Computed values

Within r2SCAN, rhombohedral LaLuO3 [No. 148] (remark: without LO-TO splitting) is found to have a top optical phonon of 571 cm-1. ullmannite-type PdSbS was studied in r2SCAN (remark: without LO-TO splitting), where its top optical phonon equals 288 cm-1. tetragonal MgMn2F6 [No. 136] was studied in r2SCAN+U (remark: without LO-TO splitting), where its top optical phonon equals 527 cm-1. Within r2SCAN+U, monoclinic FeOSe [No. 14] (remark: without LO-TO splitting) is found to have a top optical phonon of 542 cm-1. rhombohedral perovskite CsGeBr3 was studied in r2SCAN+rVV10 (remark: without LO-TO splitting), where its top optical phonon equals 160 cm-1. Experiment gives CsGeBr3 (R3m) a highest zone-centre phonon of 160 cm⁻¹ (powder, unpolarised Raman). monoclinic Ag2Ni2TeO6 [No. 12] was studied in r2SCAN+U (remark: has imaginary modes; without LO-TO splitting), where its top optical phonon equals 628 cm-1. Within r2SCAN, LiBr·H2O [Cmcm] (remark: without LO-TO splitting) is found to have a top optical phonon of 3539 cm-1. Within r2SCAN+rVV10, orthorhombic Ba2InAlSe5 [No. 36] (remark: without LO-TO splitting) is found to have a top optical phonon of 406 cm-1. Within r2SCAN, Sr3LaTa3O12 [R3m] (remark: has imaginary modes; without LO-TO splitting) is found to have a top optical phonon of 895 cm-1. Fe(H2PO2)3 [R-3] was studied in r2SCAN+rVV10 (remark: without LO-TO splitting), where its top optical phonon equals 2508 cm-1. Within r2SCAN, monoclinic PdAuTeO6 [No. 15] (remark: without LO-TO splitting) is found to have a top optical phonon of 667 cm-1. monoclinic Ga2TeS2 [No. 9] was studied in r2SCAN+rVV10 (remark: without LO-TO splitting), where its top optical phonon equals 389 cm-1. cubic SnV4S8 [No. 216] was studied in r2SCAN+U (remark: without LO-TO splitting), where its top optical phonon equals 402 cm-1. monoclinic CuZnCoF6 [No. 15] was studied in r2SCAN+U (remark: without LO-TO splitting), where its top optical phonon equals 498 cm-1. Within r2SCAN, trigonal Ba3ZrTi2O9 [No. 164] (remark: has imaginary modes; without LO-TO splitting) is found to have a top optical phonon of 771 cm-1. Within r2SCAN, Sr2NCl [R-3m] (remark: without LO-TO splitting) is found to have a top optical phonon of 393 cm-1. Within r2SCAN+U, trigonal BaFeTeO6 [No. 149] (remark: without LO-TO splitting) is found to have a top optical phonon of 687 cm-1. Within r2SCAN+rVV10, CsCl-type CsI [Pm-3m] (remark: without LO-TO splitting) is found to have a top optical phonon of 65 cm-1. Measurements on CsI (Pm-3m) find a highest zone-centre phonon of 63.71 cm⁻¹ (measured phonon dispersion). Within r2SCAN, cubic CaTa2O6 (remark: has imaginary modes; without LO-TO splitting) is found to have a top optical phonon of 963 cm-1. Within r2SCAN, Ni2In-type CaF2 [No. 194] (remark: has imaginary modes; without LO-TO splitting) is found to have a top optical phonon of 426 cm-1. Measurements on CaF2 (fluorite, Fm-3m) find a highest zone-centre phonon of 320 cm⁻¹ (Raman spectroscopy). trigonal AlSiSe3 [No. 162] was studied in r2SCAN+rVV10 (remark: without LO-TO splitting), where its top optical phonon equals 575 cm-1. Within r2SCAN+rVV10, tetragonal NaAg3Cl4 [No. 121] (remark: has imaginary modes; without LO-TO splitting) is found to have a top optical phonon of 231 cm-1. tetragonal NaPdPS4 [No. 140] was studied in r2SCAN (remark: without LO-TO splitting), where its top optical phonon equals 583 cm-1. Within r2SCAN+rVV10, Mg3MnTe4 [P-4m2] (remark: without LO-TO splitting) is found to have a top optical phonon of 291 cm-1.